Simulation summary

compound & symmetry & case & functional & volume [Å³/atom] & measured \\
\hline
TiCu$_2$Al & Fm$\bar{3}$m & (001) plane strained biaxially by +1.6% & LDA & 13 & unstrained TiCu2Al (Fm-3m): volume 13.66 Å³/atom (diffraction) \\